Hf2RuAl3 (R-3m) / HSE06 / lowest zone-center optical phonon frequency (negative if imaginary): 105.3 cm⁻¹
SrCaBr2 (R-3m), +3% [1-100] uniaxial strain / PET-OMat-S (machine-learned potential) / strain energy: 1.914 meV per atom / uniaxial normal stress (compression negative): 0.487 GPa
KNaCu2TeSe (C2/m) / PET-OMAD-S+D3(BJ) (machine-learned potential) / polycrystalline transverse sound velocity: 2.353 km s⁻¹ / elastic Debye temperature θ_D: 278.3 K
K2Rb2SSe (P4mm) / AK13 / average ε_∞: 2.699 / onset energy of strong light absorption (abs. coeff. 10/μm): 6.226 eV / reflectivity R(λ = 589 nm): 6.044 % / index of refraction at 589 nm: 1.652 / k (589 nm): 0.000 / index of refraction at 193 nm: 2.691
Ge5C3 (P-4m2) / PBEsol / volume: 14.8 Å³ per atom
Nb3WO8 (Pm-3m) / r2SCAN+SOC / electronic density of states near the Fermi level (within about 0.4 eV): 1.081 states/eV per atom
ZrAuCuIn (F-43m), keeping the ZrIrCuIn lattice / rev-vdW-DF2 / electronic density of states near the Fermi level (within about 0.2 eV): 0.347 states/eV per atom / Fermi-surface average of v_F: 6.597 10⁵ m/s
RbK3I4Br2Cl2 (P1) / r²SCAN (remark: doubtful) / m_h* (harmonic average over directions): 2.076 m_0
Fe5Ga (C2/m), +1.6% [010] uniaxial strain / PET-OMat-S (machine-learned potential) (remark: without LO-TO splitting) / highest optical phonon frequency at Γ: 308 cm⁻¹
Lu2Cl3I3 (P-6) / r²SCAN / lowest zone-center optical phonon frequency (negative if imaginary): 28.53 cm⁻¹ / average ε_∞: 3.550 / isotropically averaged refractive index n(λ → ∞): 1.884
InTe (Fm-3m), ε_biax = +2.4% in the (111) plane, all other strains zero / PBEsol / lowest zone-center optical phonon frequency (negative if imaginary): 75.37 cm⁻¹
Pd3In (Pm-3m), +1.6% uniaxial strain along [110], other dimensions held / r²SCAN / electronic density of states near the Fermi level (within about 0.2 eV): 0.741 states/eV per atom / Fermi-surface average of v_F: 3.799 10⁵ m/s / strain energy: 2.802 meV per atom / uniaxial normal stress (compression negative): 3.429 GPa
HfZrMoIr (P4mm) / r²SCAN / volume: 17.9 Å³ per atom
orthorhombic CuGeO3, ε_biax = +1% in the (001) plane / r2SCAN+D3(BJ) (remark: not the ground state) / volume: 11.8 Å³ per atom; vs observed: unstrained CuGeO3 (Pmma): volume = 11.98 Å³/atom (diffraction)
LuSc2AlN4 (R3m) / r²SCAN / volume: 11.1 Å³ per atom
AgIn3Sb2Te2 (P-4m2), ε_biax = +3% in the (001) plane / PBEsol (remark: without LO-TO splitting) / highest optical phonon frequency at Γ: 170 cm⁻¹
YGaF6 (Fm-3m), ε_biax = -1% in the (001) plane / PBEsol / volume: 16.3 Å³ per atom
Hg2Zn3S3Se2 (R3m) / M08-SO / computed E_g^dir: 2.671 eV
LaPtBiO6 (P312) / HISS / computed band gap: 3.97 eV
Ti6C (Cmmm), on the lattice of Ti6O / PBEsol / electronic density of states near the Fermi level (within about 0.2 eV): 0.804 states/eV per atom
MgAcSiBr (R-3m) / RS-DDH / computed E_g^dir: 1.724 eV
InPbSb2 (R-3m) / PET-OMat-S (machine-learned potential) (remark: without LO-TO splitting) / highest optical phonon frequency at Γ: 117 cm⁻¹
In2SiGeO6 (P31m) / r²SCAN / mass density: 5.033 g/cm^3 / average nearest-neighbor distance: 1.807 Å / a-axis length: 5.259 Å / c: 5.873 Å / mean separation ⟨d⟩ between germanium and its 3 closest neighbors: 1.806 Å / mean separation ⟨d⟩ between silicon and its 3 closest neighbors: 1.643 Å
Li2SrCaBi2 (P-3m1) / PET-MAD-S 1.6 (machine-learned potential) / lowest zone-center optical phonon frequency (negative if imaginary): 60.74 cm⁻¹